Computed values

Formula; Symmetry; System; observed; Functional; Remark; Volume [Å³/atom]
MgMoPt6; P4/mmm; -; -; optB86b-vdW; -; 15.3
TaCuGa2; P4/mmm; -; -; LDA; -; 14.0
pyrochlore La2Hf2O7; Fd-3m; -; -; r²SCAN; -; 14.2
CrNiSe2; P-31m; -; -; GGA-PBEsol; not the ground state; 15.8
Sc4AlGa3; Cm; at 5 GPa; -; GGA-PBEsol; -; 18.1
Mg6Ga3Si2Ge; C2; -2.4% biaxial strain in the (001) plane; -; PET-OMAD-S (machine-learned potential); -; 18.6
BaAl2H2; P-3m1; -; -; r²SCAN; -; 18.7
Si5C; P-6m2; -; -; GGA-PBEsol; -; 16.5
AlSb; F-43m; +1% biaxial strain in the (111) plane; unstrained AlSb (F-43m): volume = 28.86 Å³/atom (diffraction); PBEsol+SOC; -; 29.8
LaBiFeAlO6; R3; -; -; MACE-MPA-0 (machine-learned potential); not the ground state; 12.0
BeZn4Se5; R3m; -; -; r²SCAN; -; 21.6
GaAlBSb3; Cm; -; -; PET-OMat-S (machine-learned potential); -; 26.1
Ag2HgO4; I41/a; -; -; PET-OMat-S+D3(BJ) (machine-learned potential); -; 13.1
SnPb3Se2Te2; Fmm2; -; -; HSE06; -; 32.3
Ca3SiO; Imma; -; Ca3SiO (Pnma): volume = 20.98 Å³/atom (diffraction); r2SCAN+D4; -; 20.6
Ag2HgSiS4; I-42m; -; -; GGA-PBEsol; -; 21.7
Sn4Zn2S3Se3; P3m1; -; -; r2SCAN+SOC; -; 31.1
Ni6AgSb; P-6m2; -; -; HSE06; doubtful; 13.3
NaIrS2; P-3m1; -; -; GGA-PBEsol; -; 17.8
LaMo2Sn2C; P4/mmm; -; -; r2SCAN+SOC; -; 19.4
Mg2Cd4S3Se3; P3m1; -; -; r²SCAN; -; 26.2
RuNi; R-3m; -; -; CHGNet 0.3.0 (machine-learned potential); -; 12.6
AgCu2Ga; P-6m2; -; -; LDA; -; 13.2
Cd2Hg3STe4; Cm; -; -; HISS+SOC; -; 32.4